First-principles data

Q: What does optB86b-vdW give for δ-Er2S3 (space group P21/m)?
A: The unit-cell edge length a is 10.056 Å, the cell parameter along the b axis is 3.950 Å, the unit-cell parameter c is 17.408 Å and the interaxial angle β is 98.67 degrees.

Experiment gives Cr2GeC (P63/mmc) a = 2.955, c = 12.107 Å (powder XRD).
Task: estimate the r²SCAN+D4 result for Cr2GeC MAX phase (space group P63/mmc).
Answer: unit-cell edge length a 2.997 Å and unit-cell parameter c 11.924 Å

Task: estimate the r²SCANh result for monoclinic CuBa2TeO6 (space group C2/m) (remark: in its own antiferromagnetic order).
Answer: total magnetic moment per atom 0.00 Bohr magnetons per atom

Experiment gives ZnGeAs2 (I-42d) a band gap of 1.15 eV.
Task: estimate the PBEsol-1/2 result for chalcopyrite zinc germanium arsenide (r²SCAN-relaxed geometry).
Answer: calculated direct band gap 0.86 eV

Measurements on Rh2Lu (Fd-3m) find a volume of 16.58 Å³/atom (diffraction).
Q: What does r²SCAN+D3 give for C15 Rh2Lu (space group Fd-3m)?
A: The V/N is 16.8 Å³ per atom.

In the lab, Rb4Ge(P2Se6)2 (Pca21) shows a volume of 30.18 Å³/atom (293 K, diffraction).
Q: What does BEEF-vdW give for Rb4Ge(P2Se6)2 (space group Pca21)?
A: The V/N is 33.8 Å³ per atom.

Q: What does PBE0 give for alpha-calcium hydride?
A: The calculated direct band gap is 5.60 eV.

Measurements on Nb2AlC (P63/mmc) find a shear modulus of 117 GPa (polycrystal, ultrasonic speeds of sound), a Young's modulus of 286 GPa and a Poisson's ratio of 0.21 (polycrystal, ultrasonic speeds of sound).
Task: estimate the rVV10 result for Nb2AlC MAX phase (space group P63/mmc).
Answer: orientation-averaged shear modulus G 112 GPa, isotropic Young's modulus 277 GPa, Poisson's ratio of a randomly oriented polycrystal 0.235, elastic stiffness constant C11 304 GPa, elastic stiffness constant C12 95.0 GPa and elastic stiffness constant C13 119 GPa

Experimentally, In3AgK2Se6 (C2/c) has a volume of 29.69 Å³/atom (293 K, diffraction).
Task: estimate the r²SCAN+rVV10 result for monoclinic In3AgK2Se6 (space group C2/c).
Answer: V/N 29.9 Å³ per atom

Task: estimate the vdW-DF-cx result for monoclinic CuHgSe2O6 (space group P2_1/c).
Answer: unit-cell edge length a 7.599 Å, cell parameter along the b axis 10.443 Å, unit-cell parameter c 7.358 Å and interaxial angle β 94.20 degrees

Q: What does vdW-DF2 give for wulfenite (lead molybdate)?
A: The calculated VBM–CBM gap is 2.84 eV.

Experimentally, EuTe (Fm-3m) has a zone-centre TO phonon of 102.3 cm⁻¹ (IR measurements).
Task: estimate the B3LYP result for rock salt europium telluride.
Answer: TO phonon frequency at Γ 91.6 cm⁻¹